Task: estimate the r²SCAN result for Zr2S3 (space group C2/m, #12).
Answer: cell length a 6.291 angstrom, lattice parameter b 10.90 angstrom, lattice constant c 6.345 angstrom, crystal density 4.508 g/cc, ⟨d_NN⟩ 2.543 angstrom and lattice parameter β (conventional cell) 109.3 °
Experimentally, Zr2S3 (cubic) has a density of 4.29 g/cm³ (theoretical density).

Q: What does HSE give for the (010) surface plane of V9Ir (space group C2/m, #12) (6.3 Å film) (remark: doubtful: it includes the strain energy of another functional's geometry)?
A: The surface energy per unit area is 3.0 J/m².

Task: estimate the r²SCAN result for the (100) surface plane of YTi2Al4 (space group I4/mmm, #139) (3.4 Å film).
Answer: surface energy per unit area 1.8 J/m²

Task: estimate the HISS result for a (100)-oriented slab of InGa3 (about 8 Å thick ({110} on the underlying tetragonal axes), with Pd for the outermost Ga).
Answer: theoretical band gap E_g 0.0 eV

Task: estimate the LDA result for an O atom occupying a N lattice site (O_N) (next to 1 Al) in In3AlN3P (space group P3m1, #156) (1 in 12) (remark: doubtful: it includes the strain energy of another functional's geometry).
Answer: ΔE_sub -1.8 eV

Task: estimate the HSE result for the (010) surface of URuB4 (space group Cmmm) (14.0 Å film).
Answer: theoretical band gap E_g 0.0 eV

Q: What does r²SCAN give for neutral interstitial C (C_i) in HfZr3NbN5 (space group I4mm, #107) (50-atom cell, from the pure elements) (remark: doubtful)?
A: The ΔE_f is 5.6 eV.

Task: estimate the r2SCAN+rVV10 result for the (100) surface plane of Ni5Al3 (space group Pbam, #55) (9.9 Å film).
Answer: electron work function 4.5 eV

Q: What does r²SCAN give for the (101) surface of Zr2TiGa2 (space group P4/mbm) (11.6 Å film)?
A: The ⟨d_NN⟩ is 2.664 angstrom, the slab thickness between the outermost nuclei is 10.67 angstrom and the closest atom–atom distance is 2.482 angstrom.

Q: What does GGA-PBEsol give for a H atom occupying an O lattice site (H_O) (site 5 of 5) in monoclinic Y2O3 (1 in 18)?
A: The ΔE_sub is 5.9 eV.

Task: estimate the AM05 result for the (100) surface plane of Mg6AuGa (space group I4/mmm, #139) (12.3 Å film).
Answer: average DOS within approximately ±0.2 eV of the Fermi level 0.354 states/eV per atom

Task: estimate the BLYP result for V8Ga2PbSi (space group I4/mmm, #139) (remark: doubtful: it includes the strain energy of another functional's geometry).
Answer: formation energy 0.0 eV per atom

Task: estimate the MACE-MPA-0+D3(BJ) (machine-learned potential) result for ZrSiO4 (space group C2/c, #15).
Answer: cell volume per atom 10 A^3/atom
When ZrSiO4 (I41/amd) is measured, the volume is 10.95 Å³/atom (diffraction).

Q: What does WC give for the (110) surface plane of MoRh3Al2 (space group P4/mmm, #123) (8.1 Å film)?
A: The electron work function is 4.8 eV.

Q: What does HSE03+SOC give for the (0001) surface plane of Rh2Pt (space group P-3m1, #164) (19.9 Å film)?
A: The theoretical band gap E_g is 0.0 eV.

Q: What does r²SCAN give for neutral interstitial H (H_i) in V2O5 (space group Fdd2, #43) (28-atom cell)?
A: The net spin magnetization integrated over the cell is 1 Bohr magnetons and the maximum site-projected spin moment is 0.637 Bohr magnetons.

Q: What does HSE give for Na3LiI4 (space group Cmmm, #65)?
A: The theoretical maximum gap around the Fermi energy is 4.750 eV and the theoretical energy gap between occupied and unoccupied states is 4.750 eV.

Q: What does GGA-PBEsol give for a neutral Pd vacancy (V_Pd) (site 2 of 3) in La2Pd4InGe3 (space group P-4m2, #115) (30-atom cell)?
A: The average DOS within approximately ±0.4 eV of the Fermi level is 0.605 states/eV per atom.

Task: estimate the TM result for a Sn atom occupying a Cu lattice site (Sn_Cu) in rhombohedral beta-CuCNS (1 in 8).
Answer: net spin magnetization integrated over the cell 1 Bohr magnetons

Q: What does GGA-PBEsol give for the (110) surface plane of CoNi2Cu (space group P4/mmm, #123) (7.0 Å film)?
A: The magnetic moment per atom is 0.7 μ_B/atom.

Task: estimate the HSE result for a neutral La vacancy in LaSc2Zn (space group P4/mmm) (32-atom cell).
Answer: average DOS within approximately ±0.4 eV of the Fermi level 0.892 states/eV per atom

Q: What does r²SCAN give for a two-dimensional (2D) nanosheet of ZrTi2Sn2Se10 (space group C2/m, #12) (2 layers)?
A: The theoretical minimum direct band gap is 0.515 eV.

Task: estimate the r2SCAN+rVV10 result for a neutral Fe vacancy (V_Fe) in FeNbF6 (space group Fm-3m, #225) (32-atom cell).
Answer: net spin magnetization integrated over the cell 10 Bohr magnetons and maximum site-projected spin moment 3.684 Bohr magnetons

Q: What does GGA-PBEsol give for the (100) surface plane of Sc4AsTe3 (space group I4/mmm, #139) (5.7 Å film)?
A: The surface energy per unit area is 0.4 J/m².

Q: What does rev-vdW-DF2 give for Ac2SiBr2 (space group P-3m1, #164) (remark: doubtful)?
A: The hole eff. mass (directional harmonic avg.) is 0.529 m₀.

Q: What does GGA-PBEsol give for Ni7Zn3 (space group C2/m)?
A: The cell volume per atom is 11 A^3/atom.

Q: What does GGA-PBEsol give for the (010) surface plane of PtPd4Bi (space group C2/m, #12) (8.5 Å film)?
A: The theoretical band gap E_g is 0.0 eV.

Task: estimate the SevenNet-0 (machine-learned potential) result for Bi3Sb2Te2 (space group C2/m, #12).
Answer: cell volume per atom 36 A^3/atom

Q: What does GGA-PBEsol give for a Zn atom occupying a Ga lattice site (Zn_Ga) in Sc2RhGa3 (space group P63/mmc, #194) (1 in 18) (remark: doubtful: the average over energy may be far from the value at the Fermi level itself, and can even change the other way)?
A: The average DOS within approximately ±0.4 eV of the Fermi level is 0.599 states/eV per atom.

Task: estimate the r2SCAN+SOC result for a neutral Ru vacancy (V_Ru) (next to 8 Ru and 4 W) in W2Ru5Ir (space group I4/mmm, #139) (32-atom cell, from the pure elements) (remark: doubtful: it includes the strain energy of another functional's geometry).
Answer: ΔE_f 2.9 eV

Task: estimate the HSE12s result for the (110) surface plane of Ta8Ir (space group I4/mmm, #139) (13.7 Å film).
Answer: electron work function 4.9 eV

Q: What does Stillinger-Weber (force field) give for Cd2Hg2ZnSe4S (space group Cm)?
A: The G_VRH is 26.89 GPa, the E_VRH is 70.00 GPa, the ω_max(Γ) of the simulation cell is 409.4 cm^-1, the excess enthalpy over a mechanical mixture of Cm Cd2Hg2ZnS5 and Cm Cd2Hg2ZnSe5 is 3.236 meV per atom, the polycrystalline Poisson's ratio ν (Hill average) is 0.302 and the aggregate compressional wave velocity V_P is 3.788 km/s.